DFT results

compound	symmetry	functional	V/N [Å^3/atom]	experiment
AgCuHgGeTe4	#82	r²SCAN	30.4	-
Hf3Zn3N	Fd-3m	r²SCAN	15.2	-
Zn2GeTe4	#82	r2SCAN+rVV10	29.7	-
Y4GeTe3	#221	r²SCAN	28.4	-
Sr2Ru3O8	#12	r²SCAN	13.8	-
BaNiF4 (barium nickel tetrafluoride)	#36	r2SCAN+U	14.6	volume 14.59 Å³/atom (296 K, diffraction)
Mn7Co	#229	r²SCAN	13.9	-
Sc3GaTi2O10	#4	r2SCAN+U	10.8	-
LaPd2Si	#63	r²SCAN	20.1	-
Lu3SeS2	#164	r²SCAN	20.2	-
CaHgSn	#186	r²SCAN	26.3	-
CdZnGe2P4	#18	HSE	21.3	-